DFT results

In experiments on CuAlTe2 (I-42d), the band gap is 2.06 eV. copper aluminum telluride (CuAlTe2) [No. 122] was studied in vdW-DF-cx, where its calculated band gap Eg equals 1.15 eV.
Experimentally, K3Cu3Th2S7 (Cmcm) has an optical gap of 2.49 eV (at an unstated temperature, by optical spectroscopy). K3Cu3Th2S7 [Cmcm] (on the r2SCAN structure) was studied in DD-r2SCANH with spin-orbit coupling, where its calculated band gap Eg equals 2.82 eV.
As measured, LaCuOS (P4/nmm) has a band gap of 3.1 eV (ZrCuSiAs type). lanthanum copper oxysulfide (LaCuOS) [No. 129] (single point on the r2SCAN geometry) was studied in HSE, where its calculated band gap Eg equals 2.88 eV.
Na2Zn3(SeO3)4 [C2/c] was studied in HSE, where its calculated band gap Eg equals 5.30 eV.
Within vdW-DF3-opt2, K2CuGa3Se6 [No. 15] is found to have a calculated band gap Eg of 1.11 eV.
Within HSE06+D3, cubic perovskite calcium zirconium oxide is found to have a calculated band gap Eg of 4.95 eV.
Experimentally, RbCaF3 (Pm-3m) has a band gap of 10.8 eV (perovskite, impurity luminescence excitation spectrum). cubic perovskite rubidium calcium fluoride was studied in r2SCAN0, where its calculated band gap Eg equals 10.01 eV.
In experiments on Cs5P5Se12 (P-4), the optical gap is 2.17 eV (approximate, absorption edge). Cs5P5Se12 [P-4] was studied in HSEsol, where its calculated band gap Eg equals 2.25 eV.
When Ba3V2O8 (R-3m) is measured, the band gap is 3.57 eV (powder, UV-vis diffuse reflectance). gurimite (barium orthovanadate) (single point on the r2SCAN geometry) was studied in PBE0, where its calculated band gap Eg equals 6.15 eV.
Within HSE, sodium sulphite (Na2SO3) [No. 147] is found to have a calculated band gap Eg of 6.46 eV.
Measurements on LaBr3 (P63/m) find a band gap of 5.9 eV. hexagonal lanthanum(III) bromide was studied in r2SCAN+rVV10, where its calculated band gap Eg equals 3.61 eV.
Experiment gives CeRu4Sb12 (Im-3) an optical gap of 0.05 eV (filled skutterudite, zero gap from resistivity, optical). Within HSEsol, CeRu4Sb12 [Im-3] is found to have a calculated band gap Eg of 0.00 eV.
Experimentally, Ag2GeS3 (Cmc21) has a band gap of 1.98 eV (optical absorption edge). Within B3LYP, Ag2GeS3 [No. 36] is found to have a calculated band gap Eg of 1.80 eV.
Within r2SCAN+D4, catangasite (Ca3Ga3TaSi2O14) is found to have a calculated band gap Eg of 4.79 eV.
Measurements on BiOCl (P4/nmm) find a band gap of 3.2 eV (approximate value). Within HSE06 with spin-orbit coupling, matlockite-type bismuth chloride oxide (structure from r2SCAN with the rVV10 vdW correction) is found to have a calculated band gap Eg of 3.23 eV.
Within G₀W₀@r2SCAN, plus r2SCAN's shift by spin-orbit coupling, Pb2O3 [P21/c] (on the r2SCAN structure) is found to have a calculated band gap Eg of 2.19 eV.